Simulation summary

LaLuPBi (space group R3m) by r2SCAN meta-GGA -> formation enthalpy -1.40 eV per atom
rock-salt HgTe (space group Fm-3m), at 2 GPa by WC -> mean atomic volume 26.4 A^3/atom; vs lab value: HgTe (F-43m) at ambient pressure: volume 33.85 Å³/atom (diffraction)
Sc4GeSe3 (space group Cmmm) by HISS (remark: without LO-TO splitting) -> highest Γ-point phonon frequency 272 1/cm
AgCdGaTe3 (space group P1), Cm order with 71% unlike pairs by PBEsol0 -> theoretical electronic band gap 1.29 eV
TiNbSb (space group P4/nmm) by MS0 -> mean atomic volume 18.4 A^3/atom
TiRh5Ni2 (space group I4/mmm) by r2SCAN meta-GGA -> mean atomic volume 13.1 A^3/atom
HfTaAl (space group P63/mmc) by TPSS -> mean atomic volume 18.1 A^3/atom
RbRaF6 (space group Pm-3) by HISS (remark: doubtful: the cells may differ in a second way, such as a distortion that only some of them made, so their differences needn't come from the stated change) -> electronic density of states near the Fermi level (within about 0.4 eV) 0.793 states/eV per atom
InBi (space group P2/m), ordering with P2/m symmetry, 42% of pairs unlike by DFT-LDA -> electronic density of states near the Fermi level (within about 0.4 eV) 0.520 states/eV per atom
Hg5S2Te3 (space group I-4m2), [001]–[110] shear strain: +2.25% by Stillinger-Weber (force field) -> strain-induced change in total energy 0.992 meV per atom, shearing stress (τ) 0.474 GPa
Cs2BaPb2Te4 (space group C2/m), [001]–[010] shear strain: +2.4% by HSE06 hybrid DFT -> electron effective mass 0.30 m0
CoNiSn6 (space group R-3) by optPBE-vdW -> formation enthalpy 0.01 eV per atom
Cr2Ir3 (space group I4/mmm) by r2SCAN meta-GGA -> formation enthalpy -0.05 eV per atom
TiCoPtZn (space group F-43m), on the lattice of TiCoNiZn by HSE06 hybrid DFT -> bulk modulus 320 GPa
NbCoNi2Si5 (space group Imm2) by DFT-LDA -> electronic density of states near the Fermi level (within about 0.2 eV) 0.341 states/eV per atom
MgGa2HfO6 (space group R3) by rSCAN (remark: doubtful: it includes the strain energy of another functional's geometry) -> formation enthalpy -2.80 eV per atom
Ti7Ni (space group Im-3m) by r²SCAN+rVV10 (remark: doubtful: it includes the strain energy of another functional's geometry) -> formation enthalpy 0.05 eV per atom
Hf3FeIr2 (space group P4/mmm), on the lattice of Hf3FeCo2 by GGA-PBEsol -> mean distance to the closest neighbouring atom 2.672 Å, mean distance between the iridium site and the 8 closest atoms 2.717 Å
PtNO2F6 (space group Cmmm), 2 GPa by HSE06+D3(BJ) -> total magnetic moment per atom 0.10 μB per atom
Nb2Co2SiGe (space group P-4m2), uniaxial strain ε = -1.2% along [001] by MS-PBEl -> mean atomic volume 14.7 A^3/atom
SmAlH6 (space group R-3m) by r2SCAN meta-GGA -> max. atomic spin moment ms 4.975 Bohr magnetons
Al6BAs7 (space group R3m), (0001)-plane biaxial strain: +2.25% by GGA-PBEsol (remark: doubtful: the gap is so narrow that the bands may be inverted) -> directionally averaged hole effective mass (harmonic mean) 0.491 m0
Na2ScInCl6 (space group R3), uniaxial strain ε = +1.5% along [1-100] by MACE-MPA-0 (machine-learned potential) -> strain-induced change in total energy 0.289 meV per atom, uniaxial tensile stress (negative in compression) 0.218 GPa
CsNaPo (space group P4/nmm) by HSE06 hybrid DFT -> unit cell dimension a 5.459 Å, c-axis length 8.782 Å, theoretical density 4.631 g/cc, mean distance to the closest neighbouring atom 3.509 Å
zinc blende CdS, uniaxial strain ε = +3% along [110] by PET-OMat-S (machine-learned potential) -> strain-induced change in total energy 3.660 meV per atom, uniaxial tensile stress (negative in compression) 1.485 GPa
MnNiSn (space group P63/mmc) by r2SCAN meta-GGA -> electronic density of states near the Fermi level (within about 0.2 eV) 0.565 states/eV per atom, spin polarisation in the vicinity of the Fermi level -49.34 %, Voigt–Reuss–Hill shear modulus 36.33 GPa, Young's modulus E in the Hill approximation 98.02 GPa, C11 184.7 GPa, C12 137.9 GPa
Ru2Co2Ag (space group I4mm) by GGA-PBEsol -> polycrystalline transverse sound velocity 3.110 km s⁻¹, Debye temperature (elastic) 442.6 K
Ba2AsH (space group P4/nmm) by GGA-PBEsol -> lowest optical phonon frequency at Γ (imaginary shown as negative) 36.29 1/cm
WMoIr2Ru4 (space group Amm2) by HSE06 hybrid DFT -> electronic density of states near the Fermi level (within about 0.2 eV) 0.349 states/eV per atom
Sc6Ru3Rh2 (space group Immm) by HSE06 hybrid DFT -> mean atomic volume 17.6 A^3/atom
W (space group Fd-3m), +1.5% biaxial strain in the (001) plane by HSE06 hybrid DFT -> electronic density of states near the Fermi level (within about 0.2 eV) 0.844 states/eV per atom
Co7Pd (space group P-6m2), (10-10) biaxial strain, ε∥ = +1%, ε⊥ = 0 by GGA-PBEsol -> total magnetic moment per atom 1.48 μB per atom